First-principles data

According to r²SCAN, tetragonal Hf2TiO6 (space group P42/mnm) has a calculated band gap Eg of 3.05 eV.
According to isotropic Eliashberg theory in r2SCAN, rhombohedral Y2N (space group R-3m) has a Tc (isotropic Migdal–Eliashberg) of 1.2 K.
According to r2SCAN+rVV10, ZrSeS2 (space group P21/m) has a density of 4.37 g/cc, an energy above the convex hull of competing phases of 54 meV/atom and an atomisation energy per atom of 5.04 eV/atom.
According to r2SCAN, for the best-conducting or the mean polarisation, orthorhombic V10Ge3Si3 (space group Fmm2) (remark: above a zero of ε1 at 4.27 eV that is too damped to count) has a lowest plasmon excitation energy (polarization-averaged or polarized along the best-conducting direction) of 20.50 eV.
At the r2SCAN+rVV10 level, a (1 1 -3) slab of double perovskite Ca3WO6 shows a surface energy per unit area of 1.36 J/m2.
At the r²SCAN level, rhombohedral Ag2InGaO4 (space group R-3m) shows a magnetization M of 0.00 μB/atom.
At the HSE06 level, 2H-MoSe2 (space group P63/mmc) shows a calculated smallest direct band-gap energy Eg,dir of 1.82 eV. Experiment gives MoSe2 (P63/mmc) a smallest direct gap of 1.47 eV (single crystal, optical absorption).
According to r²SCAN, a (2 1 1) slab of cubic Sr3Bi5O12 (space group Ia-3d) (remark: perhaps lowered by a distortion) has a surface energy per unit area of 0.24 J/m2.
According to r2SCAN, from the optical spectrum, Pd2Al13 (space group I4/m) has a plasma frequency of the conduction electrons of 6.26 eV.
According to HSEsol, monoclinic Ge5Te6 (space group C2/c) has a calculated smallest direct band-gap energy Eg,dir of 0.70 eV, a density of 5.76 g/cc and an energy above the convex hull of competing phases of 53 meV/atom.
At the r2SCAN, at 300 K with vibrations level, tetragonal NbMnPd6 (space group P4/mmm) shows a V(300 K) from r2SCAN with phonon contributions of 15.33 Å³ per atom.
At the r2SCAN+rVV10, from the optical spectrum level, hexagonal Ho10In3Bi3 (space group P-62m) shows a plasma frequency of the conduction electrons of 1.58 eV.